BaSrTi2O6 (BST50) (P4mm, No. 99), -1.5% biaxial strain in the (001) plane
functional: PBEsol
calculated lowest direct bandgap: 2.379 eV
experimental value: BaSrTi2O6 (alloy, Pm-3m): smallest direct gap = 3.96 eV (film, optical transmittance)

ZnCdSi2O6 (R3, No. 146), +4.5% biaxial strain in the (0001) plane
functional: PBEsol
calculated lowest direct bandgap: 2.599 eV

PbTiO3 (lead titanate) (P4mm, No. 99)
functional: r²SCAN+SOC
calculated lowest direct bandgap: 2.910 eV

ZrS2 (P-3m1)
functional: LDA
calculated lowest direct bandgap: 1.301 eV